ScSbSeTe2, sheet, +2% biaxial strain in its plane / LDA / E_strain: 6.399 meV per atom / mean normal membrane stress (tension positive): 1.718 N/m
LiOsO3 (lithium osmate) (No. 167), +3% equibiaxial strain in (0001) / LDA / average DOS within approximately ±0.2 eV of the Fermi level: 0.516 states/eV per atom
NbCo2 (No. 227), (111)-plane biaxial strain: +1%, cell clamped out of plane / PBEsol / mean nearest-neighbor separation: 2.488 Å / minimum distance from Co to its nearest neighbors: 2.354 Å / longest center-to-vertex distance in the Co coordination polyhedron: 2.370 Å
CsTiOSe (No. 25) / PBE / net spin moment: 0.25 Bohr magnetons per atom
B2 CaCd / PBE / average DOS within approximately ±0.2 eV of the Fermi level: 0.678 states/eV per atom / average electron speed at the Fermi level: 6.867 10⁵ m/s
beta-gallium(III) selenide, -1.5% equibiaxial strain in (100) / PET-MAD-S 1.6 (machine-learned potential) / V/N: 24.6 Å³/atom [measured: unstrained Ga2Se3 (Cc): volume = 24.56 Å³/atom (diffraction)]
ordered Ge0.25Si0.75O2 (No. 5) / r2SCAN (remark: doubtful: it includes the strain energy of another functional's geometry) / ΔH_f: -2.70 eV atom⁻¹
Sn2GeSiO8 (No. 35), -1.5% equibiaxial strain in (010) / PBE / E_strain: 8.471 meV per atom / mean in-plane stress σ_∥ (positive = tensile): -8.791 GPa
Zr2SiGeO8 (No. 47), -1.5% equibiaxial strain in (010) / rigid-ion Morse (force field) / V/N: 10.7 Å³/atom
CsCl-type CoFe, at 3 GPa / r2SCAN+rVV10 / V/N: 11.2 Å³/atom [measured: CoFe (Pm-3m) at ambient pressure: volume = 11.66 Å³/atom (diffraction)]
SnSi3O8 (Pmmm) / PBEsol / cell length a: 2.816 Å / lattice parameter b: 6.159 Å / c-axis length: 6.214 Å / ρ: 5.099 g/cm³ / mean nearest-neighbor separation: 1.806 Å
Ba2LaTaO6 (No. 148) / PBEsol / cell length a: 6.137 Å / c-axis length: 14.70 Å / ρ: 7.175 g/cm³ / mean nearest-neighbor separation: 2.179 Å / minimum distance from Ba to its nearest neighbors: 2.694 Å / longest center-to-vertex distance in the Ba coordination polyhedron: 3.132 Å